Q: What does r2SCAN give for Au3Bi2CsNa2 (space group R-3m)?
A: The computed direct band gap is 0.282 eV.

Q: What does HSE06 give for half-Heusler GeIrNb?
A: The computed direct band gap is 2.008 eV and the hole effective mass (harmonic mean over directions) is 0.621 m0.

Task: estimate the CAM-B3LYP result for Ca2Cd3Se4Te (space group Cm) (under uniaxial strain of +2.25% in the [100] direction, other dimensions fixed).
Answer: computed direct band gap 4.365 eV

When Al3GaN4 (alloy, P63mc) is measured, the band gap is 5.2 eV (film, doped, 295 K, photoluminescence).
Q: What does r2SCAN give for Al3GaN4 (space group P-4m2) (biaxially strained by -2.4% in the (001) plane)?
A: The computed direct band gap is 4.040 eV.

Task: estimate the HSE06 result for LuTlS2 (space group R-3m) (on the lattice of LaTlS2).
Answer: computed direct band gap 2.472 eV

Task: estimate the HSE06 result for AlN4ScY2 (space group R3m).
Answer: computed direct band gap 2.250 eV

In the lab, unstrained MgSiAs2 (I-42d) shows an optical gap of 1.83 eV (at an unstated temperature).
Task: estimate the HSE06 result for chalcopyrite magnesium silicon arsenide (biaxially strained by +1.6% in the (100) plane).
Answer: computed direct band gap 1.937 eV

Task: estimate the r2SCAN result for AlB3N4 (space group P-4m2) (pressure: 6 GPa).
Answer: computed direct band gap 4.045 eV

In experiments on AlN (F-43m), the smallest direct gap is 5.93 eV (film, spectroscopic ellipsometry).
Task: estimate the LDA result for 3C-aluminium nitride (biaxially strained by +1% in the (001) plane).
Answer: computed direct band gap 4.322 eV

Q: What does evGW0@PBEsol give for IrKS2 (space group R3m)?
A: The computed direct band gap is 2.110 eV.

Q: What does PBEsol give for Au2CaS4Si (space group Pmn2_1)?
A: The computed direct band gap is 1.669 eV.

Task: estimate the DD-RSH-CAM result for CsInMo2O8 (space group P-3m1).
Answer: computed direct band gap 8.415 eV